DFT (PBE) gives Al2B3N3P2 in Cm (at 10 GPa) a volume of 9.7 Å³/atom. DFT (PBE) predicts that orthorhombic FeS2 (remark: without LO-TO splitting) has a highest zone-center phonon frequency of 454 cm-1. In the lab, FeS2 (Pnnm) shows a highest zone-centre phonon of 455 cm⁻¹ (Raman scattering). DFT (PBE) gives AlOs2Ta in Fm-3m (on the lattice of VOs2Al) (remark: without LO-TO splitting) a highest zone-center phonon frequency of 357 cm-1. DFT (PBE) predicts that ordered Zr0.5Ti0.5O2 in I41/amd (+0.5% biaxial strain in the (100) plane) has a lattice constant c of 6.461 Å, a density of 4.447 g/cm³, a mean distance to the nearest neighbour of 1.866 Å, a shortest distance from Ti to its first shell of neighbours of 1.813 Å, a longest distance from Ti to its first shell of neighbours of 1.817 Å and a strain normal to the (100) plane of -0.393 %. As measured, unstrained Zr0.5Ti0.5O2 (orthorhombic, Pbcn) has a density of 5.15 g/cm³ (theoretical density from unit cell). HSE06@PBE gives GaSBr in Pmmn (-2.4% uniaxial strain along [010]) a theoretical band gap of 2.16 eV. revPBE gives TaTi2LaO8 in I-4m2 a volume of 13.6 Å³/atom. rev-vdW-DF2 gives SnCd2ZnO5 in P3m1 a formation energy of -1.17 eV/atom. r2SCAN+rVV10 gives Co3Fe in Pm-3m a net magnetic moment of 2.03 μB/atom. DFT (PBEsol) gives CaCdMg2Se4 in Cm (on the lattice of Mg2CdCaS4) a mean electron effective mass of 0.18 m_e. SevenNet-l3i5 (machine-learned potential) predicts that Mg6CdZnO8 in P4/mmm (+2% uniaxial strain along [001], other dimensions held) has an energy relative to the unstrained cell of 3.058 meV/atom and a uniaxial stress, positive in tension of 4.556 GPa. DFT-LDA predicts that PbSn2Si5 in Cmm2 has a formation energy of 0.19 eV/atom. DFT (PBEsol) predicts that LiSbS2 in I41/amd (at 4 GPa) has an enthalpy relative to the Pmmm structure of -327.3 meV/atom. DFT (PBEsol) gives Mn2Ti in P63/mmc (-1.5% uniaxial strain along [1-100]) a mean transverse strain of 0.589 %. Tersoff (force field) gives cubic GaN (+2.4% biaxial strain in the (110) plane, other dimensions held) an energy relative to the unstrained cell of 18.96 meV/atom and a mean in-plane stress, positive in tension of 10.55 GPa. MACE-MPA-0 (machine-learned potential) predicts that Zr3GeSn2 in Cm has a formation energy of -0.46 eV/atom. MEAM (force field) gives MnFe2Co in P2/m (+1% biaxial strain in the (001) plane) an energy relative to the unstrained cell of 2.183 meV/atom and a mean in-plane stress, positive in tension of 2.972 GPa. r2SCAN meta-GGA gives KFeVO4 in Cmcm a net magnetic moment of 0.00 μB/atom. SCAN gives WHfSi4 in Amm2 a formation energy of -0.13 eV/atom. DFT (PBE) predicts that SbRuFe2O6 in R3 has a density of states within about 0.2 eV of the Fermi level of 0.542 states/eV per atom, a spin polarisation near the Fermi level of -58.28 % and a largest spin moment on one atom of 3.433 μB. PET-OMat-S (machine-learned potential) gives Zn3Au in R-3m a lowest optical phonon at the zone centre (negative if imaginary) of 44.65 cm⁻¹. rSCAN predicts that TiCoSi in P-62m has a density of states within about 0.2 eV of the Fermi level of 0.666 states/eV per atom. DFT (PBE) predicts that HfZr in P-6m2 (at 1.5 GPa) has a volume of 22.6 Å³/atom. DFT (PBEsol) gives wurtzite ZnS in P63mc (-1.6% biaxial strain in the (0001) plane) a lowest optical phonon at the zone centre (negative if imaginary) of 70.45 cm⁻¹ and a mean electronic relative permittivity of 6.008. When unstrained ZnS (ZnS type) is measured, the electronic permittivity is 5.07. TPSS gives an ultrathin sheet of AuBr (+1.5% uniaxial strain in its plane, at right angles to a shortest lattice vector) an ionization energy of 5.42 eV.